Computed values

Q: What does r²SCAN give for a (11-20)-oriented hexagonal YTeCl surface (P63mc) (d_slab = 8.5 Å)?
A: The ionization energy is 5.6 eV.

Task: estimate the PBE result for a neutral N vacancy (next to 3 Sc and 3 Y) in YScAlN3 (P3m1) (24-atom cell) (remark: doubtful).
Answer: calculated widest gap near the Fermi level 0.371 eV

Q: What does PBEsol give for a (010)-oriented monoclinic In3GaAs2Sb2 surface (Cm) (d_slab = 4.4 Å)?
A: The surface energy is 0.4 J/m2.

Q: What does r2SCAN+D3(BJ) give for CuAu-I AlGaAs2?
A: The calculated widest gap near the Fermi level is 1.365 eV and the calculated gap between filled and empty levels is 1.365 eV.

Task: estimate the PBE result for the (11-20) surface of Pb2SSe (R-3m) (4.3 Å film).
Answer: ionization energy 4.8 eV

Task: estimate the PBE result for a (11-20)-oriented hexagonal CoFe surface (P-6m2) (d_slab = 8.6 Å) (remark: doubtful).
Answer: mean distance to the nearest neighbour 2.354 Å, distance between the film's outermost nuclei 7.201 Å and shortest distance between two atoms 2.302 Å

Q: What does PET-OMAD-S+D3(BJ) (machine-learned potential) give for a selenium-on-phosphorus substitution (site 1 of 2) in tetragonal In2AsP (P-4m2) (substitution level 1/6)?
A: The substitution energy is -0.3 eV.

Task: estimate the PBE+D3(BJ) result for a (100)-oriented monoclinic LaLuS3 surface (P21/m) (d_slab = 20.6 Å) (remark: doubtful: it includes the strain energy of another functional's geometry).
Answer: surface energy 0.9 J/m2

Q: What does PBE give for rhombohedral Ga2ScAlSe6 (R3)?
A: The mean electron effective mass is 0.13 m_e.

Task: estimate the HSE06@PBE result for a (100)-oriented monoclinic Ag2AlGaAs2I2 surface (C2) (d_slab = 15.3 Å).
Answer: calculated band gap 1.1 eV

Task: estimate the revPBE result for Ga substituting for Ge in Ge3Si3N8 (P-6) (1 in 6) (remark: doubtful: the moment doesn't fit the electron count, so bands are partly filled on this k-mesh).
Answer: net spin moment of the cell 0.852 μB and largest spin moment on one atom 0.231 μB

Q: What does PBE+D3(BJ) give for a (001)-oriented orthorhombic AlCu surface (Pmmn) (d_slab = 5.2 Å)?
A: The work function is 3.8 eV.

Q: What does revPBE give for a neutral vacancy on the tellurium sublattice (6-fold site) in a sheet of Sb2SSeTe (relative to the pure elements, supercell of 20 atoms) (remark: doubtful: it includes the strain energy of another functional's geometry)?
A: The formation energy is 1.0 eV.

Q: What does PBE give for ScGaF6 (R-3)?
A: The elastic Debye temperature is 378.0 K.

Q: What does PBEsol give for a neutral tellurium antisite on the antimony site (site 1 of 4) in a sheet of Sb4S3SeTe2 (20 atoms per supercell)?
A: The height between the outermost atoms is 6.967 Å, the mean outward shift of the defect site's first shell of neighbours is 0.053 Å and the largest shift of a host atom is 0.261 Å.

Q: What does LDA give for a thin (110)-oriented layer of iron rhodium (FeRh) (thickness t ≈ 10 Å)?
A: The net magnetic moment is 2.1 μB/atom.

Q: What does PBEsol give for a neutral cadmium antisite on the zirconium site in rhombohedral CdZrN2 (R-3m) (relative to the pure elements, supercell of 28 atoms)?
A: The formation energy is 7.4 eV.

Q: What does HSE06 give for the (001) surface of TiO2-II (Pbcn) (7.3 Å film)?
A: The calculated band gap is 3.6 eV.
Experimentally, TiO2 (Pbcn) has a band gap of 3.18 eV (powder, nanostructure, valence-loss EELS and UV-VIS diffuse reflectance).

Task: estimate the PBEsol result for the (100) surface of orthorhombic dipotassium trisulfide (K2S3) (Cmc21) (d_slab = 14.3 Å).
Answer: mean distance to the nearest neighbour 2.496 Å, distance between the film's outermost nuclei 13.88 Å and shortest distance between two atoms 2.061 Å

Q: What does PBEsol give for W6Mo (C2/m)?
A: The density of states within about 0.2 eV of the Fermi level is 0.482 states/eV per atom, the shear modulus (Hill average) is 156.2 GPa, the Young's modulus (Hill average) is 402.7 GPa, the Poisson's ratio (Hill average) is 0.289, the longitudinal speed of sound in a polycrystal is 5.378 km/s and the transverse speed of sound in a polycrystal is 2.931 km/s.

Task: estimate the PET-OMat-S (machine-learned potential) result for trigonal SnGeSi4 (P3m1).
Answer: formation energy 0.1 eV/atom

Q: What does PBE give for a (110)-oriented monoclinic Sc3Al2N5 surface (C2/m) (d_slab = 11.6 Å)?
A: The ionization energy is 4.6 eV.

Q: What does r²SCAN give for a (010)-oriented orthorhombic Al5PAs3Sb surface (Imm2) (d_slab = 6.1 Å) (remark: doubtful: the cell's symmetry or starting geometry may have kept it from a lower structure)?
A: The ionization energy is 5.1 eV.

Q: What does MS2 give for a (110)-oriented zincblende aluminum monophosphide surface (F-43m) (d_slab = 5.8 Å) (remark: doubtful: it includes the strain energy of another functional's geometry)?
A: The surface energy is 1.1 J/m2.

Q: What does optB88-vdW give for rhombohedral ZrSiC2 (R3m)?
A: The hole mass (harmonic mean over directions) is 0.751 m_e.

Q: What does PBEsol give for the (110) surface of rock-salt ZrN (Fm-3m) (6.4 Å film)?
A: The work function is 3.0 eV.
In experiments on ZrN (Fm-3m), the work function is 3.9 eV.

Q: What does r²SCAN give for a neutral vacancy on the phosphorus sublattice in rhombohedral InSnPBr (R3m) (relative to the pure elements, supercell of 28 atoms) (remark: doubtful: it includes the strain energy of another functional's geometry)?
A: The formation energy is 0.4 eV.

Q: What does PBEsol give for a (001)-oriented monoclinic RuCo4 surface (C2/m) (d_slab = 5.3 Å)?
A: The mean distance to the nearest neighbour is 2.410 Å, the distance between the film's outermost nuclei is 4.077 Å and the shortest distance between two atoms is 2.405 Å.

Task: estimate the PBEsol result for an arsenic-on-sulfur substitution in a sheet of copper tungsten sulfide (Cu2WS4) (12.5% As substitution).
Answer: net spin moment of the cell 1 μB and largest spin moment on one atom 0.205 μB

Q: What does vdW-DF-C09 give for a sheet of W2S3Te (Pmc21) (2 layers) (remark: doubtful)?
A: The electron affinity is 3.4 eV.

Task: estimate the PBEsol result for a (001)-oriented orthorhombic molybdenum monoboride surface (d_slab = 6.1 Å).
Answer: mean distance to the nearest neighbour 2.023 Å, distance between the film's outermost nuclei 4.532 Å and shortest distance between two atoms 1.796 Å

Q: What does r²SCAN give for orthorhombic K4Ag2NbVS8 (F222)?
A: The mean distance from Nb to its 4 nearest neighbours is 2.292 Å.